DFT results

Q: What does M06-SX give for the Al(Pb) defect (8-fold site) in Pb2Cd2RbCs3 (Pm, #6) (1 in 8)?
A: The calculated widest gap near the Fermi level is 0.518 eV, the calculated gap between filled and empty levels is 0.518 eV, the net spin moment of the cell is 1 μB and the largest spin moment on one atom is 0.082 μB.

Q: What does AM05 give for InSc4Y2N7 (C2/m, #12)?
A: The calculated widest gap near the Fermi level is 0.456 eV and the calculated gap between filled and empty levels is 0.456 eV.

In experiments on undoped Ti2CeO6 (C2/m), the band gap is 2.7 eV.
Task: estimate the DD-RSH-CAM result for the neutral F(i) defect in Ti2CeO6 (P-31m, #162) (27-atom cell).
Answer: calculated widest gap near the Fermi level 3.763 eV, calculated gap between filled and empty levels 3.763 eV, net spin moment of the cell 1 μB and largest spin moment on one atom 0.563 μB

Q: What does DD-RSH-CAM give for MgCa2BaSi2O8 (P-3, #147)?
A: The calculated widest gap near the Fermi level is 8.916 eV and the calculated gap between filled and empty levels is 8.916 eV.

Experiment gives undoped WO3 (P21/c) a band gap of 2.7 eV.
Task: estimate the PBEsol result for the Bi(W) defect in WO3 (P-421m, #113) (25% Bi) (remark: doubtful).
Answer: calculated widest gap near the Fermi level 0.690 eV

Task: estimate the DD-r2SCANH result for the As(P) defect in Li5PS (P4/mmm, #123) (1 in 8).
Answer: calculated widest gap near the Fermi level 2.732 eV and calculated gap between filled and empty levels 2.732 eV

Q: What does DSH give for GaSn2CuO4 (C2/m, #12)?
A: The calculated widest gap near the Fermi level is 1.776 eV and the calculated gap between filled and empty levels is 1.776 eV.

Q: What does DD-RSH-CAM give for a neutral Cl vacancy in Na3InCl6 (R-3) (30-atom cell)?
A: The calculated widest gap near the Fermi level is 3.066 eV, the calculated gap between filled and empty levels is 2.829 eV, the net spin moment of the cell is 1 μB and the largest spin moment on one atom is 0.420 μB.

Task: estimate the HSE06 result for SnGe5Si2 (Amm2).
Answer: calculated widest gap near the Fermi level 0.330 eV and calculated gap between filled and empty levels 0.330 eV

As measured, undoped AgNCO (Cmcm) has an optical gap of 4.0 eV (optical).
Task: estimate the HSE06 result for the Sc(Ag) defect in AgNCO (Cmcm, #63) (8.33% Sc).
Answer: calculated widest gap near the Fermi level 2.452 eV and calculated gap between filled and empty levels 0.000 eV

Q: What does r2SCAN+rVV10 give for the neutral V(Pb) defect (site 2 of 4) in Sn4Pb4SeTe7 (Cm, #8) (48-atom cell)?
A: The calculated widest gap near the Fermi level is 0.637 eV and the calculated gap between filled and empty levels is 0.000 eV.

Task: estimate the HSE06 result for NaSO2Br (P21/m).
Answer: calculated widest gap near the Fermi level 2.572 eV and calculated gap between filled and empty levels 2.572 eV

Task: estimate the revTPSS result for YKTe2 (R-3m, #166).
Answer: calculated widest gap near the Fermi level 1.389 eV and calculated gap between filled and empty levels 1.389 eV

Task: estimate the HSE06 result for Cd2MgSSe2 (Cmc21, #36).
Answer: calculated widest gap near the Fermi level 2.407 eV and calculated gap between filled and empty levels 2.407 eV

Task: estimate the B1WC result for Rb2MgFeH6 (P-3m1).
Answer: calculated widest gap near the Fermi level 3.255 eV and calculated gap between filled and empty levels 3.255 eV

Experiment gives Mg3Al2Si3O12 (Ia-3d) a band gap of 8.7 eV (pyrope, 300 K, normal-incidence specular reflectance).
Q: What does HSE06 give for Mg3Al2Si3O12 (Ia-3d)?
A: The calculated widest gap near the Fermi level is 7.058 eV and the calculated gap between filled and empty levels is 7.058 eV.